[DFT (PBE)] WTiGe2Si2 (Amm2): calculated bandgap = 0.00 eV
[HSE06@PBE] HfO2 (P42/nmc), +3% biaxial strain in the (110) plane, other dimensions held: calculated bandgap = 6.44 eV [experiment: unstrained HfO2 (P21/c): band gap = 5.9 eV]
[rSCAN] SnSeTe, 2D sheet (remark: doubtful: the gap is so narrow that the bands may be crossed or inverted): calculated bandgap = 0.13 eV
[DFT (r2SCAN)] silver chromium disulfide (R3m), non-spin-polarized: calculated bandgap = 0.00 eV
[GW (G₀W₀@LDA)] Al2GaP2As (P3m1): calculated bandgap = 1.55 eV
[DFT (PBE)] Li5NCl2 (R-3m): calculated bandgap = 2.02 eV
[hybrid DFT (HSE06)] CdAl2SnO6 (P-6m2): calculated bandgap = 0.00 eV
[hybrid DFT (HSE06)] Ca2Bi2Te5 (P-3m1): calculated bandgap = 0.00 eV
[GW (G₀W₀@PBE)] α-stannous selenide, shear strain of +2.4% between the [001] and [100] directions (remark: doubtful): calculated bandgap = 0.89 eV [experiment: unstrained SnSe (Pnma): band gap = 0.9 eV (approximate)]
[HSE06@PBE] W2SeTe3 (P-3m1): calculated bandgap = 0.97 eV
[hybrid DFT (HSE06)] Ni2SeTe (P-4m2): calculated bandgap = 0.00 eV
[DFT (PBEsol)] MoWS2Te2 (P-6m2), +3% (0001) biaxial strain: calculated bandgap = 0.00 eV
[vdW-DF] InCuAgAu3 (P-6m2), under 2.5 GPa: calculated bandgap = 0.00 eV
[hybrid DFT (HSE06)] ZrSc2N2S2 (P-6m2), cell parameters taken from Lu2ZrN2S2: calculated bandgap = 1.42 eV
[DFT (PBEsol)] Nb2CaSe6 (P42/mnm): calculated bandgap = 0.00 eV
[LAK] Sr3Hf2SnO9 (P4/mmm), at 2.5 GPa: calculated bandgap = 4.29 eV
[GW (G₀W₀@PBE)] NbTaK2O6 (Fm-3m): calculated bandgap = 2.93 eV [experiment: KTa0.5Nb0.5O3 (alloy): band gap = 3.6 eV]
[DFT (PBE)] Co2PtSi6 (I4/mmm): calculated bandgap = 0.00 eV
[DFT (PBE)] NbTaAsP (Pmm2), biaxially strained by +1.5% in the (001) plane, cell otherwise fixed: calculated bandgap = 0.00 eV
[SCAN] δ-AuSn (P63/mmc), -4.5% biaxial strain in the (11-20) plane: calculated bandgap = 0.00 eV [experiment: unstrained AuSn (B8_1, P63/mmc): band gap = 0 eV (a metal, no gap)]
[hybrid DFT (HSE06)] MoWS2Se2, 2D sheet, +3.2% in-plane biaxial strain: calculated bandgap = 1.54 eV
[DFT (LDA)] Ni2GeSi (P21/m), +2% biaxial strain in the (001) plane: calculated bandgap = 0.00 eV
[HSE06@PBE] rhombohedral antimony(III) iodide: calculated bandgap = 2.58 eV [experiment: band gap = 2.2 eV]
[DFT (PBEsol)] SnGeS2, 2D sheet, cell parameters taken from SnGeSe2: calculated bandgap = 1.60 eV
[PBE+D3(BJ)] ZrSSe (P3m1), -2.4% uniaxial deformation along [11-20] (remark: doubtful: the gap is so narrow that the bands may be crossed or inverted): calculated bandgap = 0.11 eV [experiment: ZrSSe (P-3m1): band gap = 1.46 eV (single crystal, n-type, approximate)]
[DFT (LDA)] SnSi3Ge4 (R3m), biaxially strained by -3.6% in the (10-10) plane, cell otherwise fixed: calculated bandgap = 0.00 eV
[DFT (LDA)] LaLuO3 (P3m1), +2% biaxial strain in the (0001) plane, other dimensions held: calculated bandgap = 3.91 eV [experiment: LaLuO3 (Pnma): optical gap = 5.6 eV (at an unstated temperature, on a single crystal)]
[DFT (PBEsol)] NiPdPt2Si4 (Pm), shear strain of +1.2% between the [100] and [010] directions: calculated bandgap = 0.00 eV
[hybrid DFT (HSE06)] pyrargyrite (Ag3SbS3) (R3c): calculated bandgap = 1.74 eV [experiment: band gap = 1.9 eV (approximate)]
[DFT (LDA)] MoWS4 (Pm), +1% (001) biaxial strain: calculated bandgap = 0.73 eV [experiment: unstrained MoWS4 (alloy, P63/mmc): band gap = 1.4 eV (photoluminescence at ambient conditions)]
[DFT (PBE)] CdHgOSe (P3m1), cell parameters taken from HgZnOSe: calculated bandgap = 0.00 eV
[hybrid DFT (HSE06)] lanthanum yttriate (P3m1): calculated bandgap = 5.55 eV